Benchmark for CsTaPS6 (P21/c)

### Volume
| source | value | notes |
|---|---|---|
| r2SCAN+rVV10 | 26.14 Å³/atom | calculated |
| expt. | 26.44 Å³/atom | 293 K, diffraction |